Simulation summary

formula & space group & case & measured & functional & remark & result \\
\hline
Sc$_{4}$Pd$_{3}$ & No. 166 & - & - & SevenNet-0 (machine-learned potential) & - & lowest ω$_{opt}$(Γ) (< 0 if imaginary) 58.75 cm^-1 \\
In$_{3}$AsSb$_{2}$ & No. 8 & +1.6% uniaxial deformation along [010], cell otherwise fixed & - & SG4 & - & electronic density of states near the Fermi level (within about 0.2 eV) 0.403 states/eV per atom \\
Ca3N2 & P-3m1 & - & - & SOGGA & - & atomic volume 16.8 Å³ per atom \\
Rh$_{5}$Pt & No. 65 & - & - & r²SCAN & - & elastic-constant Debye temperature T$_{D}$ 451.1 K \\
AuCu$_{2}$GaS$_{4}$ & No. 121 & - & - & MS-PBEl & - & formation energy per atom -0.19 eV/atom \\
HfNiSi3 & Cmmm & - & - & AM05 & - & electronic density of states near the Fermi level (within about 0.2 eV) 0.203 states/eV per atom \\
Nb3SnO8 & P2 & - & - & LDA & doubtful: it includes the strain energy of another functional's geometry & formation energy per atom -2.73 eV/atom \\
Li$_{7}$Ni$_{2}$ & No. 162 & - & - & MS2 & - & calculated band gap 0.00 eV \\
In$_{2}$BSbAs$_{2}$ & No. 44 & - & - & r²SCAN & - & atomic volume 25.0 Å³ per atom \\
Ag$_{3}$In$_{2}$ & No. 12 & - & - & HSE06 & - & electronic density of states near the Fermi level (within about 0.2 eV) 0.239 states/eV per atom \\
Mn$_{2}$RuC$_{6}$N$_{6}$ & No. 162 & - & - & mTASK & - & magnetic moment per atom 0.00 μB/atom \\
UIr$_{2}$Ge$_{2}$ & No. 139 & +1% biaxial strain parallel to (001) & - & HSE06 & not the ground state; doubtful & atomic volume 18.2 Å³ per atom \\
MgCu2-type ZrFe$_{2}$ & - & at the lattice parameters of NpFe$_{2}$ & - & PBEsol & - & calculated band gap 0.00 eV \\
Ba$_{2}$CoZnN & No. 123 & - & - & r²SCAN+rVV10 & - & electronic density of states near the Fermi level (within about 0.2 eV) 0.536 states/eV per atom \\
Hf2RuAl3 & P63/mmc & - & - & AM05 & - & atomic volume 16.4 Å³ per atom \\
LaGeBi$_{2}$ & No. 123 & - & - & HSE06 & - & formation energy per atom -0.51 eV/atom \\
Co$_{2}$Pt & No. 164 & - & - & PBEsol+DMFT & - & largest screened d-shell local moment in the paramagnetic phase 0.998 μB; largest instantaneous d-electron local moment 1.697 μB; QP mass enhancement 2.441 \\
HfTiCSi & No. 160 & - & - & TPSS & doubtful: it includes the strain energy of another functional's geometry & formation energy per atom -0.77 eV/atom \\
UBiTe & No. 129 & +2% biaxial strain parallel to (001) & unstrained UBiTe (P4/nmm): saturation moment per atom = 0.7333 μB (single crystal, along c, 2 K, VSM magnetisation against field) & mBEEF & - & magnetic moment per atom 0.93 μB/atom \\
ordered Hg$_{0.8}$Mg$_{0.2}$Se$_{0.8}$Te$_{0.2}$ & No. 44 & - & - & optPBE-vdW & - & formation energy per atom -0.30 eV/atom \\
NbMo$_{2}$Se$_{4}$Te$_{2}$ & No. 156 & - & - & HSE06 & doubtful: it includes the strain energy of another functional's geometry & formation energy per atom -0.66 eV/atom \\
ZrTeHI & R3m & - & - & r²SCAN+D3(BJ) & - & elastic stiffness c13 8.33 GPa; elastic stiffness c33 40.10 GPa; elastic stiffness c44 10.15 GPa; ν$_{VRH}$ 0.238 \\
Ba3As2S8 & P-3m1 & +1.5% biaxial strain in the (0001) plane, other dimensions held & - & PET-MAD-S 1.6+D3(BJ) (machine-learned potential) & - & energy difference ΔE with respect to the unstrained lattice 2.997 meV atom⁻¹; mean in-plane normal stress in the tension-positive convention 1.141 GPa \\
Y$_{2}$SeO$_{6}$ & No. 121 & -1% biaxial strain parallel to (110) & - & AM05 & - & conduction-band effective mass 0.78 mₑ \\